With PET-OMat-S (machine-learned potential), we obtain for orthorhombic PbZrO3 (space group Amm2, #38) (remark: without LO-TO splitting) a maximum zone-center phonon frequency (no LO-TO splitting) of 534 1/cm.
In experiments on unstrained CuInSe2 (I-42d), the highest zone-centre phonon is 212 cm⁻¹ (unpolarised far-infrared reflectivity). With GGA-PBEsol, we obtain for tetragonal CuInSe2 (space group P-4m2, #115) (+1% equibiaxial strain in (001)) (remark: without LO-TO splitting) a maximum zone-center phonon frequency (no LO-TO splitting) of 203 1/cm.
In experiments on CuBr (F-43m), the highest zone-centre phonon is 135 cm⁻¹ (77 K, inelastic neutron scattering). Calculations on γ-CuBr (space group F-43m, #216) with GGA-PBEsol (remark: without LO-TO splitting) yield a maximum zone-center phonon frequency (no LO-TO splitting) of 148 1/cm.
Calculations on B2 CoAl (-0.5% equibiaxial strain in (110)) with EAM (force field) (remark: without LO-TO splitting) yield a maximum zone-center phonon frequency (no LO-TO splitting) of 388 1/cm.
Experimentally, unstrained SiO2 (rutile (stishovite), P42/mnm) has a highest zone-centre phonon of 967 cm⁻¹ (Raman scattering). With GGA-PBE, we obtain for hexagonal SiO2 (space group P6_322, #182) (+2.4% equibiaxial strain in (0001)) (remark: without LO-TO splitting) a maximum zone-center phonon frequency (no LO-TO splitting) of 1224 1/cm.
Calculations on trigonal Sn3N4 (space group P31c, #159) with r²SCAN (remark: without LO-TO splitting) yield a maximum zone-center phonon frequency (no LO-TO splitting) of 773 1/cm.
In the lab, Ag2O (Pn-3m) shows a highest zone-centre phonon of 540 cm⁻¹ (powder, 300 K, far-infrared absorption). With r²SCAN, we obtain for cuprite-type Ag2O (remark: without LO-TO splitting) a maximum zone-center phonon frequency (no LO-TO splitting) of 550 1/cm.
Calculations on monoclinic ordered YTa0.5Nb0.5O4 (space group C2, #5) ([001] axis strained uniaxially by -1.5%) with GGA-PBEsol (remark: without LO-TO splitting) yield a maximum zone-center phonon frequency (no LO-TO splitting) of 809 1/cm.
Calculations on hexagonal ThRh2 (space group P6_3/mmc, #194) (at 3 GPa) with PET-OMat-S (machine-learned potential) (remark: without LO-TO splitting) yield a maximum zone-center phonon frequency (no LO-TO splitting) of 154 1/cm.
With GGA-PBE, we obtain for B2 CoGa (space group Pm-3m) (+1.6% uniaxial strain along [111], other dimensions held) (remark: without LO-TO splitting) a maximum zone-center phonon frequency (no LO-TO splitting) of 228 1/cm.
With PET-MAD-S 1.6 (machine-learned potential), we obtain for monoclinic AgAlMo2O8 (space group P2/c, #13) (remark: without LO-TO splitting) a maximum zone-center phonon frequency (no LO-TO splitting) of 907 1/cm.
With GGA-PBE, we obtain for tetragonal AgIn (space group P4/mmm, #123) (-0.5% equibiaxial strain in (100)) (remark: without LO-TO splitting) a maximum zone-center phonon frequency (no LO-TO splitting) of 123 1/cm.
With MACE-MPA-0 (machine-learned potential), we obtain for GeZr2SnO8 (space group Amm2) (remark: without LO-TO splitting) a maximum zone-center phonon frequency (no LO-TO splitting) of 777 1/cm.
Calculations on monoclinic CuGaCl4 (space group P2/m, #10) with PET-OMAD-S+D3(BJ) (machine-learned potential) (remark: without LO-TO splitting) yield a maximum zone-center phonon frequency (no LO-TO splitting) of 308 1/cm.
Calculations on C11b Cr2Al (space group I4/mmm, #139) ([110] axis strained uniaxially by +2%) with CHGNet 0.3.0 (machine-learned potential) (remark: without LO-TO splitting) yield a maximum zone-center phonon frequency (no LO-TO splitting) of 321 1/cm.
As measured, Si0.5Ge0.5 (diamond-type random alloy, Fd-3m) has a highest zone-centre phonon of 490 cm⁻¹ (film, 300 K, Raman scattering). Calculations on zinc-blende SiGe (space group F-43m) with GFN1-xTB (tight binding) (remark: without LO-TO splitting) yield a maximum zone-center phonon frequency (no LO-TO splitting) of 332 1/cm.